Na2HP3O9 (P-1): calculated and measured properties

Volume. Calculations give 11.88 Å³/atom with r2SCAN. Measurements give 12.55 Å³/atom (diffraction).